Within PET-OMAD-S (machine-learned potential), orthorhombic W₂TeO₉ (Cmmm, #65) is found to have a volume of 15.2 Å³/atom.
Within PBEsol, rhombohedral ordered Hf₀.₅Zr₀.₅Se₂ (R3̄m, #166) (+1% biaxial strain in the (0001) plane) is found to have a density of states at the Fermi level of 0.296 states/eV per atom, an energy relative to the unstrained cell of 2.997 meV/atom and a mean in-plane stress, positive in tension of 2.321 GPa.
tetragonal Zr₂SrBaO₆ (P4/mmm, #123) (-0.8% biaxial strain in the (110) plane) was studied in PBE, where its hole mass (harmonic mean over directions) equals 1.248 m_e, its energy relative to the unstrained cell equals 1.961 meV/atom and its mean in-plane stress, positive in tension equals -2.458 GPa.
Within PBEsol, trigonal ScLaO₃ (P3m1, #156) (at 4 GPa) is found to have an electron effective mass of 1.02 m_e.
Within RPBE, tetragonal SnPbO₂S (P4/mmm, #123) (remark: doubtful) is found to have a density of states within about 0.2 eV of the Fermi level of 0.123 states/eV per atom.
Within r²SCAN+D3(BJ), monoclinic PtHfSe₄ (P2/m, #10) is found to have a formation energy of -0.91 eV/atom.
Within PET-OMat-S (machine-learned potential), hexagonal SnRu₃YSi (P6̄m2, #187) is found to have a formation energy of -0.32 eV/atom.
L12 Fe3Ni (Pm-3m) was studied in PBE, where its magnetic moment equals 2.11 μB/atom.
Pb2Hg3S5 (I-4m2) (-2% biaxial strain in the (001) plane) was studied in PBEsol, where its volume equals 28.4 Å³/atom.
Within LDA, a free-standing 2D crystal of ordered VS₁.₅Se₀.₅ (on the lattice of Sn2S3Se) is found to have a density of states within about 0.2 eV of the Fermi level of 0.679 states/eV per atom, a spin polarisation near the Fermi level of 97.69 % and a largest spin moment on one atom of 1.175 μB.
monoclinic InFeHf (P2₁/m, #11) was studied in PBE, where its volume equals 18.1 Å³/atom.
Within HSE06@PBE, monoclinic ordered Ga₀.₇₅Al₀.₂₅P (Cm, #8) (+3% biaxial strain in the (001) plane) is found to have a calculated band gap of 1.82 eV.
monoclinic K₂N₂O₃S₃ (Pm, #6) was studied in revPBE, where its volume equals 23.3 Å³/atom.
SnSi5 (Imm2) (-2% biaxial strain in the (001) plane) was studied in PET-OMAD-S (machine-learned potential), where its lowest optical phonon at the zone centre (negative if imaginary) equals 77.27 cm⁻¹.
Within MACE-MPA-0 (machine-learned potential), orthorhombic Ti₃SrBa₂O₉ (Amm2, #38) is found to have a formation energy of -3.25 eV/atom.
tetragonal TiZrSr₂O₆ (I4/m, #87) (-0.75% uniaxial strain along [110]) was studied in r2SCAN (remark: doubtful), where its electron effective mass equals 0.79 m_e.
Within r2SCAN, CsCl-type ZnY is found to have a volume of 22.7 Å³/atom. In the lab, it shows a volume of 22.90 Å³/atom (diffraction).
rhombohedral NiPdPtFe (R3m, #160) (+2% biaxial strain in the (10-10) plane, other dimensions held) was studied in EAM (force field), where its energy relative to the unstrained cell equals 11.82 meV/atom and its mean in-plane stress, positive in tension equals 6.773 GPa.
alpha-GeSe (Pnma, #62) (+1.5% uniaxial strain along [001]) was studied in HSE06, where its calculated band gap equals 1.41 eV. In the lab, unstrained GeSe (Pnma) shows a band gap of 1.0 eV (single crystal, optical absorption).
PtTi3GeSi3 (Pm) was studied in PET-OMat-S (machine-learned potential), where its formation energy equals -0.47 eV/atom.
orthorhombic VMnO₄ (Cmmm, #65) was studied in PBEsol (remark: doubtful), where its formation energy equals -2.19 eV/atom.
SnWO5 (Amm2) was studied in HSE03, where its calculated band gap equals 1.01 eV.
orthorhombic ZrSrO₃ (Pnma, #62) (-3% uniaxial strain along [010]) was studied in LDA (remark: doubtful), where its hole mass (harmonic mean over directions) equals 3.506 m_e.
Within LDA, Al4PN3 (P-43m) is found to have a lowest optical phonon at the zone centre (negative if imaginary) of 241.8 cm⁻¹.